Simulation summary

Calculations on ScPt$_{2}$Zn$_{2}$Ga$_{2}$ in R$\bar{3}$m with DFT (r2SCAN) yield a density of states at the Fermi level of 0.47 per eV per atom.
With r²SCAN+U, we obtain for Tl$_{4}$PuO$_{5}$ in I4/m a largest spin magnetic moment in an atom-centered sphere of 2.10 Bohr magnetons.
Calculations on K5AuO2Br2 in Pbam with r²SCAN+rVV10 yield a 3p orbital population per K atom (occupied states) of 5.9, an occupied K 3p band center relative to the valence band maximum of -13.73 eV, a 5d orbital population per Au atom (occupied states) of 9.4, an occupied Au 5d band center relative to the valence band maximum of -3.24 eV, a 2p orbital population per O atom (occupied states) of 5.2 and an occupied O 2p band center relative to the valence band maximum of -1.64 eV.
With r²SCAN+rVV10, we obtain for NaHgNpCl$_{6}$ in P312 a magnitude of the Hg spin magnetic moment with spin-orbit coupling of 0.29 Bohr magnetons, a magnitude of the Np spin magnetic moment with spin-orbit coupling of 2.93 Bohr magnetons and a total spin mag. moment incl. SO coupling of 3.86 μB per formula unit.
With DFT (r2SCAN), we obtain for Mg4NiPd2 in R-3m a minimum Mg–Pd interatomic distance of 2.62 Å and a minimum Mg–Ni interatomic distance of 2.69 Å.
Calculations on C$_{3}$H$_{8}$CuN$_{2}$O$_{4}$ in P2$_{1}$/c with r²SCAN+rVV10 yield a minimum N–H interatomic distance of 1.02 Å, a minimum H–C interatomic distance of 1.09 Å, a minimum N–O interatomic distance of 1.23 Å, a minimum C–O interatomic distance of 1.41 Å and a minimum Cu–O interatomic distance of 1.93 Å.
Calculations on La$_{4}$Ni$_{2}$In$_{3}$ in P2/m with DFT (r2SCAN) yield a density of states at the Fermi level of 0.75 per eV per atom.
Calculations on Rh$_{3}$Pt$_{5}$ in I$\bar{4}$m2 with DFT (r2SCAN) yield a minimum Rh–Pt interatomic distance of 2.72 Å, a NN Rh–Rh separation of 2.72 Å and a NN Pt–Pt separation of 2.74 Å.
With DFT (r2SCAN), we obtain for MnCuP in Pnma a bulk elastic modulus of 101 GPa.
With r²SCAN+rVV10 shifted to the HSE06 gap, we obtain for C$_{20}$H$_{26}$O$_{16}$Zn$_{2}$ in P$\bar{1}$ a n$_{∞}$ of 1.71, an ε$_{∞}$ of 2.93, a n at 589 nm of 1.75, a static electronic birefringence of 0.294, a birefringence at 589 nm of 0.331 and an Abbe number V$_{d}$ of 23.
Calculations on Ni$_{8}$Ge$_{2}$As in Immm with DFT (r2SCAN) yield a lightness (L*) of 79, a CIE 1976 a* coordinate of 2, a b* (CIELAB color) of 9 and a chroma C* of 9.
With r²SCAN+rVV10, we obtain for Ta$_{3}$SeIBr$_{6}$ in P3m1 an electron band mass of 2.90 m_e.
Calculations on PdPt$_{9}$Al$_{2}$ in P4/mmm with DFT (r2SCAN) yield an optical dielectric constant (real part, 633 nm) of -8.7 and an ε$_{2}$ at 633 nm of 26.
Calculations on SmAuIn in P$\bar{6}$2m with DFT (r2SCAN) yield an ε$_{2}$ at 3 eV excluding the intraband (Drude) term of 20 and an ε$_{2}$ at 5 eV excluding the intraband (Drude) term of 6.3.
With hybrid DFT (HSE06), we obtain for WP$_{2}$ in Cmc2$_{1}$ a calculated bandgap of 0.00 eV. In experiments on it, the band gap is 0 eV (a metal, no gap).
With DFT (r2SCAN), we obtain for YScIrAg in F$\bar{4}$3m a density of states at the Fermi level of 0.56 per eV per atom.